trigonal BrIPb (P3m1), two-dimensional crystal, 1L / rev-vdW-DF2 / cleavage energy E$_{cl}$: 0.18 J/m²
tetragonal IrPt$_3$(110) (P4/mmm), t$_{film}$ = 7.9 Å / DFT-LDA (remark: doubtful: it includes the strain energy of another functional's geometry) / surface energy γ: 2.60 J/m²
beta-Si3N4 (P63/m), (0001) surface, 7.3 Å film / HSE / E$_{vac}$ − E$_{VBM}$: 6.57 eV
monoclinic ClCu$_2$N(100) (C2), t$_{film}$ = 7.1 Å / revPBE / workfunction: 5.34 eV
Pd4Se (P-421c), (001) surface, 5.6 Å film / GGA-PBEsol / density of electronic states g(E) within roughly 0.2 eV on either side of the Fermi level: 0.816 states/eV per atom
orthorhombic MnMo (Cmmm) / WC / net magnetic moment μ: 0.69 Bohr magnetons per atom
monoclinic Ba$_2$Ca$_5$(100) (C2/m), t$_{film}$ = 6.6 Å / PET-OMat-S (machine-learned potential) / surface energy γ: 0.36 J/m²
rhombohedral MoS$_2$, two-dimensional crystal, 2 monolayers / PBE+rVV10L / E$_{vac}$ − E$_{VBM}$: 5.60 eV; vs experimental value: MoS2 (2H monolayer, P63/mmc): ionisation energy 6.02 eV (monolayer, UPS)